trirutile-type magnesium tantalate, bromine on the oxygen site (site 2 of 2), substituted fraction x = 1/24
functional: HSE06
calculated max. energy gap near EF: 4.121 eV
calculated HOMO-LUMO energy gap ΔEHL: 0.000 eV
measured: undoped MgTa2O6 (P42/mnm): band gap = 4.28 eV (absorption edge in optical transmission)

CaBiO₃ in C2/c
functional: N12-SX
calculated max. energy gap near EF: 1.905 eV
calculated HOMO-LUMO energy gap ΔEHL: 1.905 eV

Gd₃AlO₆ in Cmc2₁
functional: DD-r2SCANH
calculated max. energy gap near EF: 6.575 eV
calculated HOMO-LUMO energy gap ΔEHL: 6.575 eV
highest spin moment of any atom: 6.951 μ_B

ordered PbS₀.₆₂₅Se₀.₃₇₅ in P1̄
functional: HSE06
calculated max. energy gap near EF: 0.837 eV
calculated HOMO-LUMO energy gap ΔEHL: 0.837 eV

YGaI₄ in C2/m
functional: HSE06
calculated max. energy gap near EF: 1.824 eV
calculated HOMO-LUMO energy gap ΔEHL: 1.824 eV

SrMg₂Ti₂O₇ in Imm2, neutral magnesium antisite on the titanium site, 24 atoms per supercell
functional: DD-r2SCANH
calculated max. energy gap near EF: 1.743 eV
calculated HOMO-LUMO energy gap ΔEHL: 0.000 eV
cell spin magnetic moment: 2 μ_B
highest spin moment of any atom: 0.795 μ_B

CrAlF₆ in P3̄1c, indium on the aluminum site, substituted fraction x = 1/6
functional: GGA-PBEsol
calculated max. energy gap near EF: 1.936 eV
calculated HOMO-LUMO energy gap ΔEHL: 1.936 eV

Li₂MoOF₅ in Cm, neutral molybdenum antisite on the lithium site, 27 atoms per supercell
functional: HSE06
remark: doubtful
calculated max. energy gap near EF: 0.964 eV

SrCu2O4 in I41/a, Se substituting for O, 1 in 16
functional: GGA-PBEsol
calculated max. energy gap near EF: 0.329 eV
calculated HOMO-LUMO energy gap ΔEHL: 0.329 eV

ordered Si₀.₅Ge₀.₅ in Pmma, gallium on the silicon site (site 3 of 3), substituted fraction x = 1/24
functional: r²SCAN
calculated max. energy gap near EF: 0.504 eV
calculated HOMO-LUMO energy gap ΔEHL: 0.000 eV
measured: Si0.5Ge0.5 (alloy, amorphous): optical gap = 1.43 eV (film, hydrogenated a-Si,Ge:H, about 50 at.% Ge, magnetron sputtered, Tauc plot)

Bi4Si3O12 in I-43d, Pt substituting for Bi, 1 in 8
functional: HSE06
calculated max. energy gap near EF: 2.897 eV
calculated HOMO-LUMO energy gap ΔEHL: 2.897 eV
cell spin magnetic moment: 1 μ_B
highest spin moment of any atom: 0.533 μ_B
measured: undoped Bi4Si3O12 (I-43d): optical gap = 4.35 eV (single crystal, transmission cut-off wavelength)

MgH4O2I2 in C2/m, S substituting for I, 1 in 6
functional: HSE06
calculated max. energy gap near EF: 3.009 eV
calculated HOMO-LUMO energy gap ΔEHL: 1.641 eV
cell spin magnetic moment: 1 μ_B
highest spin moment of any atom: 0.711 μ_B

Ga₄Al₄P₇As in R3m
functional: r2SCAN-L
calculated max. energy gap near EF: 1.400 eV
calculated HOMO-LUMO energy gap ΔEHL: 1.400 eV

HfSn₃SSe₇ in P3m1, neutral missing selenium atom (site 4 of 7), 36 atoms per supercell
functional: HSE06+D3(BJ)
calculated max. energy gap near EF: 1.000 eV
calculated HOMO-LUMO energy gap ΔEHL: 1.000 eV

CsLaS2 in R-3m, P substituting for S, 1 in 14
functional: HSE06
calculated max. energy gap near EF: 1.309 eV
calculated HOMO-LUMO energy gap ΔEHL: 1.168 eV
cell spin magnetic moment: 1 μ_B
highest spin moment of any atom: 0.318 μ_B

MgV2HfO6 in R3
functional: HSEsol
remark: doubtful
calculated max. energy gap near EF: 2.132 eV